Calculated properties

According to PW91, B2 ClCs (under biaxial strain of -1% in the (111) plane) has a volume of 36.3 Å³/atom. Measurements on unstrained ClCs (Pm-3m) find a volume of 34.84 Å³/atom (diffraction).
According to DFT (PBE), cubic ordered Ge2.5Si0.5N4 [F-43m, cubic] has a volume of 9.9 Å³/atom.
At the DFT (PBE) level, orthorhombic AgCl5Cu4 [Immm, orthorhombic] shows a volume of 18.4 Å³/atom.
According to SevenNet-0 (machine-learned potential), delafossite CuO2Sc [R-3m, rhombohedral] has a volume of 13.0 Å³/atom. Experiment gives it a volume of 12.75 Å³/atom (diffraction).
According to DFT (r2SCAN), triclinic AgAlF12Pt2 [P-1, triclinic] has a volume of 13.1 Å³/atom.
According to MACE-MPA-0 (machine-learned potential), orthorhombic NbPS [Immm, orthorhombic] has a volume of 16.3 Å³/atom. Measurements on it find a volume of 16.08 Å³/atom (diffraction).
According to DFT (r2SCAN), trigonal ordered Cd0.5Hg0.5Te [P3m1, trigonal] has a volume of 35.5 Å³/atom.
According to DFT (r2SCAN), Ga3AsSb2 [I-4m2] has a volume of 26.7 Å³/atom.
At the DFT (PBEsol) level, InAlAsSb [P3m1] shows a volume of 28.7 Å³/atom.
According to DFT (PBE), rhombohedral F3Ga has a volume of 12.5 Å³/atom. Experiment gives it a volume of 11.77 Å³/atom (293 K, diffraction).
According to PBE+D3(BJ), trigonal ordered InSe0.5S0.5 [P-3m1, trigonal] (P3m1 configuration, 0% heteroatomic pairs) has a volume of 27.9 Å³/atom.
According to DFT (PBEsol), Na6ZnSn2 [C2/m] has a volume of 27.6 Å³/atom. When it is measured, the volume is 28.26 Å³/atom (293 K, diffraction).
According to DFT (PBE), orthorhombic SiTi [Cmmm, orthorhombic] (-1% [010] uniaxial strain) has a volume of 14.6 Å³/atom.
At the Tersoff (force field) level, 3C-SiC [F-43m] (-1% uniaxial strain along [001]) shows a volume of 10.0 Å³/atom. As measured, unstrained SiC (F-43m) has a volume of 10.35 Å³/atom (diffraction).
At the PET-OMat-S (machine-learned potential) level, cubic Ba2O6PbTi [Fm-3m, cubic] (under biaxial strain of -1.2% in the (001) plane) shows a volume of 14.4 Å³/atom.
According to PET-OMat-S (machine-learned potential), hexagonal ordered Ta0.5Nb0.5N [P-6m2, hexagonal] (under biaxial strain of +3.6% in the (10-10) plane) has a volume of 11.4 Å³/atom.
At the DFT (PBEsol) level, tetragonal B2Te5 [I4/m, tetragonal] shows a volume of 25.4 Å³/atom.
At the DFT (PBEsol) level, tetragonal CuRbTe [P4/nmm, tetragonal] (under biaxial strain of +1% in the (001) plane) shows a volume of 28.5 Å³/atom.
At the MACE-MPA-0 (machine-learned potential) level, tetragonal Cu2P2Zn [I4/mmm, tetragonal] shows a volume of 15.2 Å³/atom.
According to DFT (PBE), rhombohedral Ni3PdSi4 [R3, rhombohedral] has a volume of 12.3 Å³/atom.
According to DFT (PBEsol), orthorhombic O3RuSr [Pnma, orthorhombic] has a volume of 11.9 Å³/atom. Experimentally, O3RuSr (Pnma) has a volume of 12.08 Å³/atom (diffraction).
At the MACE-MPA-0+D3(BJ) (machine-learned potential) level, chalcostibite CuS2Sb [Pnma, orthorhombic] (under biaxial strain of +1.6% in the (001) plane) shows a volume of 20.5 Å³/atom. Experiment gives unstrained CuS2Sb (Pnma) a volume of 20.69 Å³/atom (diffraction).
According to DFT (PBE), tetragonal Ba3S6Sc2 [I4/mmm, tetragonal] has a volume of 28.4 Å³/atom.
At the DFT (r2SCAN) level, hexagonal ordered Pd2Si0.5Ge0.5 [P-6m2, hexagonal] shows a volume of 14.5 Å³/atom.